Computed values

Task: estimate the LDA+SOC result for rhombohedral MoNi3 (space group R-3m).
Answer: density of electronic states g(E) within roughly 0.2 eV on either side of the Fermi level 1.613 states/eV per atom, maximum spin magnetic moment on a single atom 0.361 μ_B and maximum on-site orbital magnetic moment (absolute value) 0.033 μ_B

Q: What does rigid-ion Morse (force field) give for tetragonal BaSr3Sn4O12 (space group P4/mmm)?
A: The modulus of rigidity (Hill average) is 92.32 GPa, the VRH Young's modulus is 231.0 GPa, the elastic stiffness constant C11 is 281.7 GPa, the elastic stiffness constant C12 is 91.97 GPa, the elastic stiffness constant C13 is 90.90 GPa and the elastic stiffness constant C33 is 282.1 GPa.

Task: estimate the DFT-HSE06 result for orthorhombic CsK2Br3 (space group Immm).
Answer: calculated lowest direct bandgap 5.505 eV

Task: estimate the SCAN+rVV10 result for tetragonal H8N2IBr (space group P4mm).
Answer: ΔE_mix vs. P4/nmm H4NI and P4/nmm H4NBr 5.167 meV per atom

Q: What does DFT-HSE06 give for orthorhombic TaPt (space group Pmma) (-1% [001] uniaxial strain)?
A: The calculated VBM–CBM gap is 0.00 eV.
Measurements on unstrained TaPt (phase not stated) find a band gap of 0 eV (a metal, no gap).

Q: What does MACE-MPA-0 (machine-learned potential) give for tetragonal NaGaPbO4 (space group I-4) (remark: without LO-TO splitting)?
A: The maximum zone-center phonon frequency (no LO-TO splitting) is 634 cm-1.

Q: What does HSE12+SOC give for cubic LiAl2 (space group Fm-3m)?
A: The minimum optical phonon frequency ω_min at the Γ point (imaginary modes negative) is 201.9 cm-1.

Q: What does r²SCAN+D4 give for tetragonal ordered GaP0.4Sb0.6 (space group I-4m2) (keeping the Al5P2Sb3 lattice)?
A: The calculated VBM–CBM gap is 0.36 eV.
Measurements on GaP0.4Sb0.6 (alloy, zinc blende, F-43m) find a band gap of 1.04 eV (film, 300 K, spectroscopic ellipsometry).

Q: What does DFT-HSE06 give for ScAgS2 (space group P-3m1) (on the lattice of ScAgSe2)?
A: The calculated lowest direct bandgap is 2.816 eV.

Task: estimate the PET-OMat-S+D3(BJ) (machine-learned potential) result for monoclinic Ca6SSe5 (space group C2/m).
Answer: bulk modulus K 56 GPa

Task: estimate the DFT (LDA) result for tetragonal V3Mo5 (space group P4/mmm).
Answer: volume 14.2 Å³/atom

Task: estimate the DFT-HSE06 result for Zn5Se4Te (space group I-4m2) (+2% biaxial strain in the (100) plane, other dimensions held).
Answer: minimum optical phonon frequency ω_min at the Γ point (imaginary modes negative) 48.74 cm-1

Q: What does rVV10 give for monoclinic AlSbSe3 (space group C2/m)?
A: The electron effective mass m* is 0.74 mₑ.

Task: estimate the DFT-HSE06 result for LaPd2Al3 (space group P6/mmm).
Answer: volume 18.6 Å³/atom
Experimentally, LaPd2Al3 (P6/mmm) has a volume of 18.51 Å³/atom (diffraction).

Q: What does SevenNet-l3i5 (machine-learned potential) give for rhombohedral InAl4N2P3 (space group R3m)?
A: The minimum optical phonon frequency ω_min at the Γ point (imaginary modes negative) is 51.78 cm-1.

Q: What does DFT-PBEsol give for Zn2ZrO4 (space group Imma)?
A: The low-frequency dielectric constant is 19.4.